Computed values

Q: What does PBEsol give for ordered In0.8Ga0.2As [R3m] (under 1 GPa pressure)?
A: The volume is 27 Å³ per atom.

Q: What does PBE give for AuInSn3 [Cc]?
A: The formation energy is -0.1 eV per atom.

Q: What does PBEsol give for MnPdF4 [Cmmm] (spins alternating (001) planes)?
A: The volume is 13 Å³ per atom.

Task: estimate the PET-MAD-S 1.6 (machine-learned potential) result for kesterite AZTS.
Answer: volume 23 Å³ per atom

Task: estimate the PBE result for Ge5Si [P3m1] (biaxially strained by +0.75% in the (11-20) plane).
Answer: energy relative to the unstrained cell 1.233 meV/atom and mean in-plane stress, positive in tension 0.986 GPa

Q: What does PBE give for HfZrNb2O8 [P2/m] (uniaxial strain ε = +3% along [010])?
A: The lattice constant a is 6.126 Å, the lattice constant b is 3.675 Å, the lattice constant c is 6.144 Å, the density is 7.466 g/cm³, the mean distance to the nearest neighbour is 2.157 Å and the shortest distance from Nb to its first shell of neighbours is 2.150 Å.

Q: What does rev-vdW-DF2 give for AlBN2 [Pmma] (under 3 GPa pressure)?
A: The lowest optical phonon at the zone centre (negative if imaginary) is -130.5 cm⁻¹.

Q: What does PBE give for Ag2YTe2F [Cmmm] (on the lattice of Na2YTe2F)?
A: The density of states within about 0.2 eV of the Fermi level is 0.167 states/eV per atom.

Task: estimate the PBEsol result for Ba2ZrTiO6 [P4/mmm] (biaxially strained by -2.4% in the (100) plane).
Answer: lattice constant c 4.008 Å, density 6.429 g/cm³, mean distance to the nearest neighbour 2.144 Å, shortest distance from Zr to its first shell of neighbours 2.004 Å, longest distance from Zr to its first shell of neighbours 2.092 Å and strain normal to the (100) plane 1.598 %

Task: estimate the PET-OMat-S (machine-learned potential) result for MnFeNi2 [Pmmm] ((001) in-plane biaxial strain of +2%, no out-of-plane cell relaxation) (remark: doubtful: it relaxed to a cell whose proportions differ from the given one's by over 8%).
Answer: energy relative to the unstrained cell 10.35 meV/atom and mean in-plane stress, positive in tension 6.859 GPa

Task: estimate the LDA result for fcc elemental tin (uniaxial strain ε = -2.4% along [111]) (remark: doubtful: the k-mesh, or the interpolation on it, may be too coarse).
Answer: volume 26 Å³ per atom
Measurements on unstrained Sn (I41/amd) find a volume of 27.06 Å³/atom (298 K, diffraction).

Task: estimate the LDA result for InGaAl2N4 [P-42m].
Answer: hole mass (harmonic mean over directions) 0.489 m_e